First-principles data

Ge₂ZrTiO₆ in R3m, +2.4% uniaxial deformation along [0001], cell otherwise fixed by rSCAN -> calculated lowest direct bandgap 2.847 eV
CaCdS₂O₈ in Amm2, under uniaxial strain of +1.2% in the [100] direction by HSE06@PBE -> calculated lowest direct bandgap 6.010 eV
GaAl₃O₆ in R3, -1.2% isotropic strain within the (0001) plane by HSE06@PBE -> calculated lowest direct bandgap 6.565 eV; vs experimental value: GaAl3O6 (alloy, R-3c): band gap 7.88 eV (film, XPS energy-loss onset)
KMgBO₃ in P6₃/mmc by LDA -> calculated lowest direct bandgap 4.226 eV
BeHgZn₂Te₄ in C2, +2.4% (001) biaxial strain, out-of-plane dimension fixed by HSE06@PBE -> calculated lowest direct bandgap 1.538 eV
PZT 50/50 in Fm3̄m by revPBE -> calculated lowest direct bandgap 2.427 eV
In₄Ga₃BN₈ in Pm by rev-vdW-DF2 -> calculated lowest direct bandgap 0.310 eV
lead metastannate in P4mm by LDA -> calculated lowest direct bandgap 2.065 eV; vs experimental value: PbSnO3 (Fd-3m): band gap 2.8 eV (powder, UV-vis diffuse reflectance)
cubic perovskite cesium lead chloride by LDA -> calculated lowest direct bandgap 1.941 eV
alpha-cesium tin iodide in Pm3̄m, under uniaxial strain of +2% in the [001] direction by r²SCAN -> calculated lowest direct bandgap 0.478 eV
Al2SeS, sheet by PBE0@PBE -> calculated lowest direct bandgap 3.256 eV
Na3LiS4 in P3m1, +2% biaxial strain in the (0001) plane by PBEsol+D3(BJ) -> calculated lowest direct bandgap 1.250 eV
tetragonal magnesium hydride by HSE06@PBE -> calculated lowest direct bandgap 5.804 eV
InAlPSb in Pmm2 by PBEsol+D3(BJ) -> calculated lowest direct bandgap 0.385 eV
YGa₂Al₃N₆ in P3m1 by r²SCAN -> calculated lowest direct bandgap 2.974 eV
PbAl2SnO6 in I-42m by PBE0@PBE -> calculated lowest direct bandgap 3.476 eV
MgCd₃Zn₂O₆ in P3m1 by HSEsol -> calculated lowest direct bandgap 0.810 eV
SrBrI, nanosheet by HSEsol -> calculated lowest direct bandgap 5.516 eV
Zr₂N₂O in P1, -4.5% uniaxial deformation along [001], cell otherwise fixed by HSE06@PBE -> calculated lowest direct bandgap 3.198 eV
Ga2Al5As7 in C2, +3% biaxial strain in the (100) plane, other dimensions held by GGA-PBEsol -> calculated lowest direct bandgap 0.897 eV
Mo2Se3Te in P3m1 by PBE+D3(BJ) -> calculated lowest direct bandgap 1.118 eV; vs experimental value: Mo2Se3Te (alloy, P63/mmc): optical gap 1.42 eV (1 layer, photoluminescence peak)
GaAl5N3P3 in Cm by PBE0@PBE -> calculated lowest direct bandgap 1.719 eV
Sc₂O₂Se in I4/mmm, under 6 GPa by AM05 -> calculated lowest direct bandgap 2.039 eV
In₂SeS, nanosheet, isotropic in-plane strain of +1.2% by HSE -> calculated lowest direct bandgap 2.573 eV